Calculated properties

Crystal, Space group, Theory, Volume [Å³ per atom], experiment
BaZrO₃, I4/mcm, WC, 14.7, BaZrO3 (Pm-3m): volume 14.73 Å³/atom (diffraction)